Calculated properties

At the GFN1-xTB (tight binding) level, ordered In₀.₂₅Ga₀.₇₅N in P3m1, #156 shows a bulk modulus K of 93 GPa.
According to DFT (PBE), ordered Cd₀.₂₅Zn₀.₇₅O in R3m, #160 has a V/N of 13.4 Å^3/atom.
At the DFT (PBEsol) level, NiV₂ in Fm-3m, #225 (remark: without LO-TO splitting) shows a highest Γ-point phonon frequency of 236 cm^-1.
At the DFT-LDA level, Cd₂SnSe₂Te in I4/mmm, #139 shows a crystal density of 7.067 g/cc, a nearest-neighbor distance averaged over all atoms of 2.777 Å, a unit-cell edge length a of 4.154 Å, a cell length c of 17.13 Å and a mean bond length between the Cd site and its 6 nearest neighbours of 2.904 Å.
According to MACE-MPA-0 (machine-learned potential), KSrNb2O6 in P4/mmm has a formation enthalpy of -2.79 eV atom⁻¹.
At the DFT (PBEsol) level, glaserite K₁.₅Na₀.₅SO₄ (at 5 GPa) shows a V/N of 13.0 Å^3/atom. Experimentally, K1.5Na0.5SO4 (P-3m1) at ambient pressure has a volume of 14.59 Å³/atom (diffraction).
According to GFN1-xTB (tight binding), ordered Si₀.₅Ge₀.₅ in Ama2, #40 (-1% uniaxial strain along [010]) (remark: without LO-TO splitting) has a highest Γ-point phonon frequency of 433 cm^-1. Measurements on Si0.5Ge0.5 (diamond-type random alloy, Fd-3m) find a highest zone-centre phonon of 490 cm⁻¹ (film, 300 K, Raman scattering).
At the PET-OMAD-S (machine-learned potential) level, Pb₃SnSeTe₃ in P4/mmm, #123 (+0.5% uniaxial strain along [110]) shows a V/N of 31.8 Å^3/atom.
At the DFT (PBEsol) level, wurtzite ZnTe (+3% biaxial strain in the (0001) plane) shows a lowest ω_opt(Γ) (< 0 if imaginary) of 37.27 cm^-1.
At the MACE-MPA-0 (machine-learned potential) level, HfCr3N4 in Cmmm shows a lowest ω_opt(Γ) (< 0 if imaginary) of 79.13 cm^-1.
At the r2SCAN meta-GGA level, Si in Ia-3 (at 1.5 GPa) shows a lowest ω_opt(Γ) (< 0 if imaginary) of 174.1 cm^-1.
At the DFT-LDA level, TaHfS2Se2 in P3m1 shows an electronic density of states near the Fermi level (within about 0.2 eV) of 0.466 states/eV per atom.
At the rVV10 level, FeNbS₂Se₂ in P-6m2, #187 shows a formation enthalpy of -0.68 eV atom⁻¹.
At the PBE0@PBE level, ordered W₀.₅Mo₀.₅O₃ in P2₁, #4 (+3% uniaxial strain along [010]) shows a calculated band gap of 3.51 eV.
At the vdW-DF2 level, Sr5Al9 in R-3m (-2% biaxial strain in the (0001) plane) shows an electronic density of states near the Fermi level (within about 0.4 eV) of 0.459 states/eV per atom.
According to EAM (force field), Pd (at 5 GPa) has a V/N of 14.4 Å^3/atom. As measured, Pd (Fm-3m) at ambient pressure has a volume of 14.75 Å³/atom (diffraction).
At the TPSS level, cubic perovskite CaTiO₃ (started as Cmmm) (remark: doubtful: it includes the strain energy of another functional's geometry) shows a ΔE (vs. Cmcm phase) of 51.52 meV per atom.
According to DFT-LDA, AlB2-type CaGa₂ (remark: doubtful: it relaxed to a cell whose proportions differ from the given one's by over 8%) has a formation enthalpy of -0.54 eV atom⁻¹. Experimentally, CaGa2 (P63/mmc) has a formation enthalpy of -116 kJ/mol, or -0.402 eV per atom (give or take 0.05, at 298 K, by liquid-gallium solution calorimetry).
According to SCAN, alpha-Fe has an electronic density of states near the Fermi level (within about 0.2 eV) of 0.884 states/eV per atom, a Fermi-surface average of vF of 4.029 10⁵ m/s, a spin polarization near EF of -61.29 % and a maximum atom-resolved spin moment of 2.652 μB. As measured, Fe (Im-3m) has an ordered moment of 2.2 μB (for Fe, neutron scattering).
At the WC level, Na₂Hf₃Cl₈ in R3m, #160 shows a mh* (harmonic average over directions) of 1.755 m0.
According to DFT-LDA, DyNiSb in F-43m, #216 has a crystal density of 9.517 g/cc, a nearest-neighbor distance averaged over all atoms of 2.689 Å, a unit-cell edge length a of 6.209 Å and a mean bond length between the Dy site and its 4 nearest neighbours of 2.689 Å. Measurements on DyNiSb (F-43m) find a = 6.308 Å (diffraction).
According to rSCAN, TiNb2N3 in I4/mmm has a calculated band gap of 0.00 eV.
According to DFT-LDA, SrC2-II in C2/c (-3% uniaxial strain along [001]) has a V/N of 17.9 Å^3/atom. In the lab, unstrained SrC2 (C2/c) shows a volume of 19.25 Å³/atom (diffraction).
At the PET-MAD-S 1.6 (machine-learned potential) level, an ultrathin sheet of WSSe (-0.8% biaxial strain in its plane) shows a strain energy of 2.026 meV per atom and an average in-plane stress (tensile positive) of -1.334 N/m.
At the DFT (PBE) level, ordered Cs₀.₅Na₀.₅Cl in R-3m, #166 (+1.5% biaxial strain in the (0001) plane) shows an out-of-plane strain ε⊥ for the (0001) orientation of -1.177 %.
According to DFT-LDA, Fe2PCl in P4mm (remark: doubtful) has an electronic density of states near the Fermi level (within about 0.4 eV) of 0.724 states/eV per atom.
According to r2SCAN meta-GGA, ThRh₂Si₂ in I4/mmm, #139 (+2.4% biaxial strain in the (100) plane) has a calculated band gap of 0.00 eV.
According to DFT (PBEsol), WCoSi₄ in P4/mmm, #123 (remark: doubtful: it includes the strain energy of another functional's geometry) has a formation enthalpy of -0.29 eV atom⁻¹.
At the PBE+D3(BJ) level, Mo₃VS₈ in P-6m2, #187 shows a unit-cell edge length a of 3.146 Å, a cell length c of 23.88 Å, a crystal density of 4.828 g/cc, a nearest-neighbor distance averaged over all atoms of 2.384 Å, a shortest V–neighbor distance in the first coordination shell of 2.343 Å and a longest center-to-vertex distance in the V coordination polyhedron of 2.343 Å.
According to DFT (PBE), HfZrCN in P4/mmm has an elastic stiffness c13 of 110.3 GPa, an elastic stiffness c33 of 538.2 GPa, an elastic stiffness c44 of 175.6 GPa, a ν_VRH of 0.200, a longitudinal wave velocity of the polycrystalline aggregate of 7.100 km/s and a polycrystalline shear wave velocity of 4.347 km/s.
At the DFT-LDA level, Mg2TiSiO6 in Cm shows a CBM effective mass of 1.73 m0.
At the DFT (PBEsol) level, Ge3ZrSn2O9 in Cmmm (remark: doubtful) shows a mh* (harmonic average over directions) of 0.630 m0.